scheelite-type ScVO4, +2% (110) biaxial strain
functional: PBEsol
theoretical lowest direct band-gap energy E_dir: 2.196 eV
experiment: unstrained ScVO4 (I41/amd): optical gap 3.49 eV (77 K, lowest band of the luminescence excitation spectrum)

In3GaAlP5 (Cm)
functional: r2SCAN
theoretical Eg: 1.60 eV

orthorhombic SiGeS2Se2 (Imma, No. 74)
functional: r²SCAN+D3(BJ)
electron effective mass m*: 0.33 m0

hexagonal La2Pd2SiAs (P-6m2, No. 187)
functional: PET-OMAD-S (machine-learned potential)
remark: without LO-TO splitting
top zone-centre optical mode: 267 cm⁻¹

AgGa2Ge (P4/mmm)
functional: r2SCAN
remark: doubtful: it relaxed to a cell whose proportions differ from the given one's by over 8%
⟨ρλ⟩ (orientational average): 8.069 10⁻¹⁶ Ω m²
basal-plane ρλ: 8.480 10⁻¹⁶ Ω m²
product of resistivity and electron mean free path along the c direction: 7.356 10⁻¹⁶ Ω m²
polycrystalline Poisson's ratio ν (Hill average): 0.470
polycrystalline longitudinal sound velocity: 3.272 km/s
aggregate shear-wave velocity VS: 0.772 km/s

tetragonal Y2NiN2 (I4/mmm, No. 139)
functional: MACE-MPA-0 (machine-learned potential)
lowest zone-centre optic mode frequency (negative when imaginary): 131.8 cm⁻¹

Rb2ZnGeTe4 (I-42m)
functional: PET-OMAD-S (machine-learned potential)
bulk modulus K: 20 GPa

tetragonal Mg2La2Pd (I4/mmm, No. 139)
functional: HSE06
formation energy per atom: -0.40 eV per atom

tetragonal YGaGe2 (P4/mmm, No. 123)
functional: PBEsol
elastic stiffness c33: 110.2 GPa
elastic stiffness c44: 45.12 GPa
Drude plasma energy ħω_p averaged over directions: 7.315 eV
Drude plasma frequency for light polarized in the basal plane: 7.443 eV
c-axis unscreened plasma energy: 7.051 eV
⟨ρλ⟩ (orientational average): 9.651 10⁻¹⁶ Ω m²

KAuC2 (P42/mmc), -2.4% biaxial strain in the (001) plane
functional: r2SCAN
V/N: 23.9 Å^3/atom

NiAs-type IrSn, 3 GPa
functional: PBEsol
V/N: 18.9 Å^3/atom
experiment: IrSn (P63/mmc) at ambient pressure: volume 19.05 Å³/atom (diffraction)

monoclinic Cu2AlGaCl8 (C2, No. 5)
functional: SOGGA
remark: doubtful
direction-averaged hole mass mh (harmonic mean): 4.742 m0

GaAl4N2P3 (I-4m2)
functional: r2SCAN
lowest zone-centre optic mode frequency (negative when imaginary): 97.92 cm⁻¹

Ag2CdSiSe3Te (Cm), -3% biaxial strain in the (100) plane
functional: HSE06
theoretical Eg: 1.19 eV

orthorhombic MgAl2O4 (Imma, No. 74), using the MgGa2O4 cell parameters
functional: HSE06
theoretical Eg: 5.81 eV

triclinic In2Se5S (P1, No. 1), under uniaxial strain of +2% in the [001] direction, other dimensions fixed
functional: r²SCAN+D3(BJ)
average nearest-neighbor distance: 2.433 angstrom
smallest first-neighbour distance of indium: 2.485 angstrom
longest In bond length in the first coordination shell: 2.662 angstrom